Simulation summary

[evGW0@r²SCAN] cubic ordered Mg₀.₂₅Zn₀.₇₅Te (space group No. 215), +1.5% biaxial strain in the (110) plane: calculated bandgap energy = 2.49 eV; vs expt.: unstrained Mg0.25Zn0.75Te (alloy, F-43m): band gap 2.4 eV (UV-vis-NIR transmittance)
[HSEsol] orthorhombic Nb₆TiZr₂ (space group No. 69), at 6 GPa: calculated bandgap energy = 0.00 eV
[HSE06 hybrid DFT] monoclinic KNaO₅S₂ (space group No. 11): calculated bandgap energy = 4.89 eV
[r²SCAN+rVV10] rhombohedral Al₅Ga₂P₄Sb₃ (space group No. 160), +1.5% biaxial strain in the (11-20) plane (remark: doubtful: so small a gap may close between the k-points): calculated bandgap energy = 0.02 eV
[HSE06 hybrid DFT] Heusler MnRu₂Sb: calculated bandgap energy = 0.00 eV
[HSE06 hybrid DFT] orthorhombic Mo₄TaW (space group No. 65), -2% biaxial strain in the (010) plane: calculated bandgap energy = 0.00 eV
[HISS] trigonal AgH₆Rb₂Rh (space group No. 164): calculated bandgap energy = 3.77 eV
[GGA-PBEsol] monoclinic Ca₃P₄Zn₂ (space group No. 12): calculated bandgap energy = 0.00 eV